Computed values

- tetraphosphorus hexaoxide [#63]: r2SCAN+D4 volume 16.4 Å³/atom; vs expt.: P4O6 (P21/m): volume 16.60 Å³/atom (diffraction)
- Ta2RuB2 [#127]: PBE net spin moment 0.00 μB per atom
- KHgAs [#129]: r2SCAN ΔHf -0.34 eV/atom
- gold(I,III) chloride [#2]: r2SCAN+D4 crystallographic density Dx 5.84 g/cc, signed distance to the hull of all other phases (positive above) -15 meV per atom; vs expt.: AuCl2 (phase not stated): density 5.1 g/cm³ (288 to 298 K)
- monoclinic vanadium(III) oxide: r2SCAN+U ΔHf -2.52 eV/atom; vs expt.: V2O3 (R-3c): formation enthalpy -1219 kJ/mol, or -2.527 eV/atom (298 K)
- CaMgAu2 [#11]: r2SCAN crystallographic density Dx 8.75 g/cc, signed distance to the hull of all other phases (positive above) 34 meV per atom, cohesive energy (E_coh) 3.36 eV/atom, electronic DOS g(EF) 0.41 per eV per atom
- (0001)-oriented δ-Ni2Al3 surface, no spin: r2SCAN work function Φ 4.39 eV
- Tl4BaSCl4 [#87]: r2SCAN volume 33.5 Å³/atom
- NbCo2Pd [#139]: r2SCAN highest magnetic moment on any atom 1.79 μB, saturation magnetization 0.00 T, magnitude of the spin polarization at the Fermi level 0.0 %, ferromagnetic stabilization energy relative to the lowest competing magnetic order -109 meV per magnetic atom
- BaZnSn [#194]: r2SCAN crystallographic density Dx 5.61 g/cc, signed distance to the hull of all other phases (positive above) -28 meV per atom, cohesive energy (E_coh) 2.89 eV/atom, electronic DOS g(EF) 0.16 per eV per atom
- SrUAu6Si2 [P4mm]: PBE crystallographic density Dx 12.22 g/cc, signed distance to the hull of all other phases (positive above) 54 meV per atom, cohesive energy (E_coh) 3.88 eV/atom, electronic DOS g(EF) 0.75 per eV per atom
- Na2NiCoO4 [#2]: r2SCAN ΔHf -1.49 eV/atom
- BaMnCl4 [#36]: r2SCAN+U+rVV10 volume 26.4 Å³/atom
- BeP2O4F4 [#98]: r2SCAN+rVV10 ΔHf -2.73 eV/atom
- lithium chromate [#31]: PBE net spin moment 0.00 μB per atom
- CrVO2 [#166]: r2SCAN net spin moment 0.00 μB per atom